Calculated properties

With PBEsol, we obtain for tetragonal ordered Mg₀.₅Hg₀.₅S (space group P4̄m2, No. 115) (remark: doubtful) a total (electronic + ionic) dielectric constant of 12.5.
Calculations on tetragonal LiBeSb (space group P4/nmm, No. 129) with LDA (remark: doubtful) yield a total (electronic + ionic) dielectric constant of 16.9.
Calculations on hexagonal LaScO₃ (space group P6̄m2, No. 187) with PBEsol yield a total (electronic + ionic) dielectric constant of 16.6. In experiments on LaScO3 (Pnma), the static permittivity is 30 (298 K).
With PBEsol, we obtain for trigonal ScInGaN₃ (space group P3m1, No. 156) a total (electronic + ionic) dielectric constant of 46.6.
With PBEsol, we obtain for rhombohedral ordered Sc₀.₂₅Ga₀.₂₅Al₀.₅N (space group R3m, No. 160) a total (electronic + ionic) dielectric constant of 32.1.
Calculations on cubic ordered KI₀.₂₅Cl₀.₇₅ (space group Pm3̄m, No. 221) with PBE yield a total (electronic + ionic) dielectric constant of 8.2.
With PBEsol, we obtain for ScInAlN3 (space group P3m1) a total (electronic + ionic) dielectric constant of 34.1.
With PBEsol, we obtain for ScInN2 (space group R-3m) a total (electronic + ionic) dielectric constant of 42.6.
Calculations on rhombohedral TiSiC₂ (space group R3m, No. 160) with PBEsol yield a total (electronic + ionic) dielectric constant of 20.0.
Calculations on tetragonal Cs₂SnBr₄Cl₂ (space group I4/mmm, No. 139) with PBEsol yield a total (electronic + ionic) dielectric constant of 6.7.
Calculations on BeHgS2 (space group P3m1) with PBEsol (remark: doubtful) yield a total (electronic + ionic) dielectric constant of 13.2.
Calculations on YAlN2 (space group P3m1) with LDA yield a total (electronic + ionic) dielectric constant of 12.1.
Calculations on tetragonal BGa₂AlN₄ (space group P4̄2m, No. 111) with PBEsol yield a total (electronic + ionic) dielectric constant of 10.3.
With PBEsol, we obtain for Cs4IBr3 (space group Im-3m) a total (electronic + ionic) dielectric constant of 8.8.
With PBEsol, we obtain for alpha-LiAlO₂ a total (electronic + ionic) dielectric constant of 11.2.
With PBEsol, we obtain for rhombohedral Cu₂InScO₄ (space group R3̄m, No. 166) (remark: doubtful) a total (electronic + ionic) dielectric constant of 11.3.
With PBEsol, we obtain for cubic ordered Cs₀.₇₅Rb₀.₂₅F (space group Pm3̄m, No. 221) a total (electronic + ionic) dielectric constant of 10.8.
With PBEsol, we obtain for cubic ordered Mg₀.₇₅Zn₀.₂₅Se (space group P4̄3m, No. 215) a total (electronic + ionic) dielectric constant of 8.0.
Calculations on cubic ordered Na₁.₂₅Li₀.₇₅Te (space group P4̄3m, No. 215) with LDA yield a total (electronic + ionic) dielectric constant of 8.2.
Calculations on TlScSe2 (space group I4/mcm) with PBEsol (remark: doubtful) yield a total (electronic + ionic) dielectric constant of 29.0.
Calculations on ScAlN2 (space group R3m) with PBEsol yield a total (electronic + ionic) dielectric constant of 11.2.
Calculations on tetragonal Sr₂ZnP₂ (space group I4/mmm, No. 139) with PBEsol (remark: doubtful) yield a total (electronic + ionic) dielectric constant of 13.6.
With PBEsol, we obtain for rock-salt BaS (space group Fm3̄m, No. 225) (biaxially strained by -1.6% in the (110) plane) a total (electronic + ionic) dielectric constant of 14.1. Experimentally, unstrained BaS (Fm-3m) has a static permittivity of 11.3.
Calculations on tetragonal ordered AlP₀.₇₅As₀.₂₅ (space group P4̄m2, No. 115) with PBEsol yield a total (electronic + ionic) dielectric constant of 10.8.
With PBEsol, we obtain for cubic Cu₂O (space group Pn3̄m, No. 224) (P = 20 GPa) (remark: doubtful) a total (electronic + ionic) dielectric constant of 16.1. Measurements on Cu2O (cuprite, Pn-3m) at ambient pressure find a static permittivity of 7.6 (298 K).
Calculations on cubic AlSb with PBEsol yield a total (electronic + ionic) dielectric constant of 13.2. When it is measured, the static permittivity is 12.04.
Calculations on GaAl2PSb2 (space group Cm) with PBEsol (remark: doubtful) yield a total (electronic + ionic) dielectric constant of 14.1.
With PBEsol, we obtain for monoclinic ordered Ba₀.₅Sr₁.₅NBr (space group Pm, No. 6) a total (electronic + ionic) dielectric constant of 18.1.
With PBEsol, we obtain for wurtzite GaN (biaxially strained by +1.6% in the (112̄0) plane) a total (electronic + ionic) dielectric constant of 10.8. Experimentally, unstrained GaN (P63mc) has a static permittivity of 9.3.
With PBEsol, we obtain for layered LiCoO₂ (remark: doubtful) a total (electronic + ionic) dielectric constant of 16.3.
With PBEsol, we obtain for half-Heusler HfPtGe (space group F-43m) (remark: doubtful) a total (electronic + ionic) dielectric constant of 20.3.
Calculations on tetragonal BeZnS₂ (space group P4̄m2, No. 115) with PBEsol yield a total (electronic + ionic) dielectric constant of 8.3.